Computed values

monoclinic ordered AlAs0.25Sb0.75 [Cm, No. 8], -0.75% biaxial strain in the (010) plane by PBEsol => longest Al bond length in the first coordination shell 2.683 Å, ε_⊥ (normal to the (010) plane) 0.510 %
rutile TiO2 [P42/mnm], -1% biaxial strain in the (001) plane by PBEsol => cell volume per atom 10.2 Å^3/atom [measured: unstrained TiO2 (P42/mnm): volume = 10.38 Å³/atom (diffraction)]
orthorhombic YNbO4 [Cmmm, No. 65] by LDA => lowest zone-centre optic mode frequency (negative when imaginary) -135.9 cm⁻¹
tetragonal Sc2InN3 [P4/mmm, No. 123] by MACE-MPA-0 (machine-learned potential) => lowest zone-centre optic mode frequency (negative when imaginary) 88.47 cm⁻¹
monoclinic ordered Sn0.1Si0.4Ge0.5 [Cm, No. 8] by PET-OMat-S (machine-learned potential) => formation energy per atom 0.05 eV atom⁻¹
Na2VSiO5 [P4/nmm] by PBE+U => maximum atom-resolved spin moment 1.040 μ_B
tetragonal MnFeCo6 [P4/mmm, No. 123] by PBE => magnetic moment 1.74 Bohr magnetons per atom
orthorhombic ordered W0.75Mo0.25O3 [Pmm2, No. 25] by PBEsol => longest Mo bond length in the first coordination shell 1.892 Å
orthorhombic CoPd2Si6 [Immm, No. 71], at 2.5 GPa by PBEsol => cell volume per atom 14.3 Å^3/atom
tetragonal La2Si3N4O3 [P-42_1m, No. 113] by PBE => formation energy per atom -2.06 eV atom⁻¹
orthorhombic Fe2PtNi [Pmmm, No. 47] by PBEsol => electronic DOS in a window of about ±0.2 eV centered on the Fermi energy 0.620 states/eV per atom, average electron speed at the Fermi level 4.206 10⁵ m/s, spin polarization ratio near the Fermi energy -44.71 %, maximum atom-resolved spin moment 2.725 μ_B
LiInTe2 [P3m1] by PBEsol => bulk modulus B_0 24 GPa
orthorhombic Ru7Pt3 [Amm2, No. 38] by PET-MAD-S 1.6 (machine-learned potential) => bulk modulus B_0 284 GPa
monoclinic K4LiGaF8 [C2/m, No. 12] by PBE+D4 => conduction-band effective mass 0.78 mₑ
trigonal TiCr3Al2C2 [P3m1, No. 156], +2% uniaxial strain along [11-20] by PBEsol => unit cell dimension a 2.874 Å, cell length c 12.75 Å, mass per unit volume 5.073 g/cm3, mean nearest-neighbour (NN) spacing 2.132 Å, minimum distance from C to its nearest neighbors 1.940 Å, longest C bond length in the first coordination shell 2.069 Å
hcp Rh [P6_3/mmc, No. 194], at 3 GPa by r2SCAN => electronic DOS in a window of about ±0.2 eV centered on the Fermi energy 1.607 states/eV per atom, average electron speed at the Fermi level 3.951 10⁵ m/s